Task: estimate the r²SCAN result for RhSn4 (C2/m).
Answer: volume 24.5 Å³ per atom

Experiment gives BiTe (P-3m1) a volume of 33.94 Å³/atom (diffraction).
Q: What does r²SCAN give for BiTe (P-3m1)?
A: The volume is 36.3 Å³ per atom.